Computed values

lanthanum lutetium oxide (#156), -1% uniaxial strain parallel to [0001] / PBEsol / volume 14 Å³/atom
Ti<sub>2</sub>PbSnO<sub>6</sub> (#148) / rSCAN / volume 15 Å³/atom
LaAl<sub>2</sub>Ge<sub>2</sub> (#164) / PET-OMAD-S (machine-learned potential) / volume 22 Å³/atom [experimental value: volume 22.43 Å³/atom (diffraction)]
VMoC (#156) / SevenNet-l3i5 (machine-learned potential) / volume 12 Å³/atom
Ga<sub>3</sub>AlAs<sub>4</sub> (#121) / PBEsol+D3 / volume 23 Å³/atom
HMnO2 (Pnma), started as Pmc21 / MACE-MPA-0 (machine-learned potential) (remark: not the ground state) / volume 9 Å³/atom [experimental value: volume 8.72 Å³/atom (diffraction)]
Pt<sub>2</sub>NiCuAl<sub>5</sub> (#156) / revTPSS / volume 16 Å³/atom
RuCo2NiSi8 (C2/m), +1% biaxial strain in the (010) plane / PBE / volume 14 Å³/atom